Computed values

When the (110) surface of Fe4Co3PtNi2 (space group P4mm) (6.0 Å film) is calculated with DFT (PBEsol) (remark: doubtful), the spin polarisation near the Fermi level is -49.92 %.

When LiPoO2Br (space group P21/m) is calculated with BEEF-vdW, the calculated smallest direct gap is 3.459 eV.

When Ca4IrO6 (R-3c) is measured, the ordered moment is 0.42 μB (for Ir, taking the moments' arrangement from a calculation, at 4 K, by neutron diffraction, on a powder). We ran hybrid DFT (HSE06) on Ca4IrO6 (space group R-3c) and found that its calculated widest gap near the Fermi level is 2.647 eV, its calculated gap between filled and empty levels is 0.990 eV and its largest spin moment on one atom is 0.693 μB.

We ran hybrid DFT (HSE06) on In5N2P2Sb (100) (space group I-4m2) (7.8 Å slab) and found that its calculated band gap is 0.0 eV.